DFT results

[optB86b-vdW] rhombohedral GeGa2Te4 in R-3m, uniaxial strain ∥ [0001]: -1.5%: average DOS within approximately ±0.2 eV of the Fermi level = 0.432 states/eV per atom
[LDA] Ni in Fm-3m: average DOS within approximately ±0.2 eV of the Fermi level = 1.687 states/eV per atom, Fermi velocity averaged over the Fermi surface = 2.813 10⁵ m/s, spin polarisation near the Fermi level = -78.86 %, largest on-site spin moment = 0.639 μ_B; vs experiment: ordered moment 0.6 μB (fcc, for Ni, 0 K, neutron diffraction)
[PBEsol] LiDyPd4 in F-43m, -2.25% biaxial strain in the (001) plane: average DOS within approximately ±0.2 eV of the Fermi level = 3.214 states/eV per atom, spin polarisation near the Fermi level = -81.79 %, largest on-site spin moment = 4.665 μ_B, E_strain = 8.481 meV atom⁻¹, average in-plane stress (tensile positive) = -3.928 GPa
[LDA] tetragonal WHfTe8 in P422: average DOS within approximately ±0.2 eV of the Fermi level = 0.306 states/eV per atom
[r2SCAN] hcp Co: average DOS within approximately ±0.2 eV of the Fermi level = 0.745 states/eV per atom, Fermi velocity averaged over the Fermi surface = 4.122 10⁵ m/s, spin polarisation near the Fermi level = -68.85 %, largest on-site spin moment = 1.909 μ_B; vs experiment: ordered moment 1.71 μB (powder, for Co)
[PBEsol] monoclinic AlCd2AgO4 in P2/m, using the AgCd2FeO4 cell parameters (remark: doubtful): average DOS within approximately ±0.2 eV of the Fermi level = 0.057 states/eV per atom
[WC] tetragonal CoScO3 in P4mm, pressurized to 3 GPa: average DOS within approximately ±0.2 eV of the Fermi level = 0.470 states/eV per atom, largest on-site spin moment = 1.385 μ_B
[PBEsol] cubic RuHfPb2O6 in Fm-3m, uniaxial strain ∥ [110]: +1.5%: average DOS within approximately ±0.2 eV of the Fermi level = 0.303 states/eV per atom, spin polarisation near the Fermi level = -77.87 %, largest on-site spin moment = 1.358 μ_B, E_strain = 1.596 meV atom⁻¹, tension-positive uniaxial stress = 2.780 GPa